Computed values

crystal & symmetry & system & method & remark & computed electronic band gap [eV] & lab value \\
\hline
alpha-Si3N4 & P31c & - & HSE06@PBE & - & 6.10 & optical gap 5.6 eV (powder, diffuse reflectance edge) \\
CdMgAsCl & P3m1 & - & PBEsol & - & 0.00 & - \\
Sn3HfS7Se & Pm & uniaxial [100] strain of -1% & LDA & - & 0.00 & - \\
ilmenite CdTiO3 & R-3 & - & HSE06 & - & 4.68 & CdTiO3 (R-3): band gap 4.03 eV (film, 174.85 nm, UV-Vis transmission) \\
ordered AlP0.5Sb0.5 & R3m & -2.4% (11-20) biaxial strain, out-of-plane dimension fixed & PBEsol & doubtful: the gap is so narrow that the bands may be crossed or inverted & 0.09 & - \\
CaCl2 & Fm-3m & +3% (001) biaxial strain, out-of-plane dimension fixed & GW (G0W0 from PBE) & - & 7.46 & unstrained CaCl2 (Pnnm): band gap 10.5 eV (single crystal, XPS and quantum yield) \\
NbLiO3 & C2/m & - & r²SCAN & - & 4.07 & NbLiO3 (R3c): optical gap 3.8 eV (single crystal, onset of fundamental absorption, approximate) \\
CaF2 & Fm-3m & uniaxial [001] strain of -0.5% & LDA & - & 6.73 & unstrained CaF2 (Fm-3m): band gap 11.8 eV \\
W2GeSi3 & Pm & +1.5% uniaxial strain along [001] & r²SCAN & - & 0.00 & - \\
ordered Sn0.5Ge0.5S0.25Se0.75 & Pm & under +1.8% shear between [010] and [001] & HSE06@PBE & - & 1.07 & - \\
HfSSe & P3m1 & - & LDA & - & 0.30 & - \\
half-Heusler BiPtLu & - & - & LAK & - & 0.00 & - \\
ordered Zr0.5Hf0.5VSi2 & Pmm2 & external pressure of 4 GPa & PBE & - & 0.00 & - \\
Ruddlesden-Popper Sr2SnO4 & I4/mmm & - & LAK & - & 3.92 & Sr2SnO4 (Cmce): optical gap 4.6 eV (roughly, at an unstated temperature, by optical absorption) \\
α-PbCsI3 & Pm-3m & external pressure of 0.5 GPa & HSE06@PBE & - & 1.63 & - \\
PbAu2GeSe4 & I-4 & - & PBE & - & 0.19 & - \\
ordered Sc0.5Al0.5N & P3m1 & - & GLLB-SC & - & 5.63 & - \\
HgSnS2 & P-6m2 & - & r²SCAN & - & 0.00 & - \\
ordered MoS0.25Se0.75Te & Pm & uniaxial ε_[010] = -2.4%, ε_⊥ = 0 & HSE06@PBE & - & 0.85 & - \\
Zn4RbAs3 & P4/mmm & - & PBEsol+D3(BJ) & - & 0.00 & band gap 0.58 eV (polycrystal, Arrhenius fit of intrinsic resistivity above 595 K) \\
Mo2WNbS8 & P-6m2 & external pressure of 0.5 GPa & GFN1-xTB (tight binding) & - & 0.00 & - \\
NiFe2Co & Pmm2 & - & r²SCAN & - & 0.00 & - \\
AgZrSi2 & P4/nmm & under +5.4% shear between [110] and [001] & PBEsol & - & 0.00 & - \\
Mo2S3Se & - & sheet, -1.5% uniaxial strain along a shortest lattice vector & HSE06@PBE & - & 2.21 & - \\